DFT results

Task: estimate the DFT (r2SCAN) result for Zr2Ir3Al (R-3m).
Answer: atomic volume 17 Å^3/atom

Task: estimate the r²SCAN+U result for Co2Nb4O13 (C2/m).
Answer: atomic volume 13 Å^3/atom

Q: What does HSEsol give for Ba3GeTeS4 (Pnma)?
A: The atomic volume is 29 Å^3/atom.

Q: What does r²SCAN+rVV10 give for CaMgTe2 (P3m1)?
A: The atomic volume is 33 Å^3/atom.

Q: What does DFT (r2SCAN) give for KNa2VO4 (I-42m)?
A: The atomic volume is 15 Å^3/atom.

Task: estimate the DFT (r2SCAN) result for TiBeSi (P-6m2).
Answer: atomic volume 13 Å^3/atom

Experiment gives NaFe3(SO4)2(OH)6 (R-3m) a volume of 9.81 Å³/atom (220 K, diffraction).
Q: What does r²SCAN+rVV10 give for NaFe3(SO4)2(OH)6 (R-3m)?
A: The atomic volume is 10 Å^3/atom.

Task: estimate the r²SCAN+U result for PbLa2MnO6 (R3).
Answer: atomic volume 14 Å^3/atom